formula	space group	method	average volume per atom [Å3/atom]	observed
hexagonal BaZnSi	P-6m2	r2SCAN meta-GGA	26.7	BaZnSi (P63/mmc): volume 26.90 Å³/atom (diffraction)
K2FeBr4	I-42m	r²SCAN+U+rVV10	45.5	-
tetragonal K2HgSnTe4	I-42m	r2SCAN meta-GGA	35.2	-
AlMo3O6	R-3	r²SCAN+U	11.1	-
monoclinic BiGaO3	Cm	vdW-DF3-opt2	13.1	-
monoclinic KSbS2	C2/c	r2SCAN meta-GGA	29.9	-
monoclinic CoMnO3(OH)	Pm	r2SCAN meta-GGA	7.9	-
orthorhombic Eu2BS3Br	Ama2	r2SCAN meta-GGA	28.0	-
trigonal YMgGaSi2	P3m1	r2SCAN meta-GGA	21.1	-
hexagonal KPtTl	P6_3/mmc	DFT (PBE)	31.4	-
monoclinic Na3FeF6	-	DFT (PBE)	13.2	Na3FeF6 (P21): volume 12.60 Å³/atom (diffraction)
tetragonal K2CrTiN4	I-4	DFT (PBE)	16.6	-
cubic PrMgAl4	F-43m	r²SCAN+rVV10	20.2	-
orthorhombic CoScO3	Pnma	DFT (PBE)	9.4	-
rhombohedral Mn2HfZrO6	R3	r2SCAN meta-GGA	12.0	-
tetragonal Sc2Ni2Ge	P4/mbm	r2SCAN meta-GGA	15.6	-
tetragonal Na2Li4CoO4	P4_2/nmc	r2SCAN meta-GGA	10.7	-
monoclinic RbCr5S8	C2/m	r2SCAN meta-GGA	19.0	volume 18.40 Å³/atom (diffraction)
NaVWO6	P-1	r2SCAN meta-GGA	12.9	-
monoclinic Rb2K2IrO4	C2/m	r2SCAN meta-GGA	20.0	-
RbKPbO3	C2/c	r2SCAN meta-GGA	19.8	-
hexagonal KCuSe	P-6m2	r2SCAN meta-GGA	24.1	KCuSe (P63/mmc): volume 24.06 Å³/atom (diffraction)
monoclinic NH4P	P2_1/c	r²SCAN+D4	11.0	-
ScZr2Fe	Cmcm	DFT-LDA	18.6	-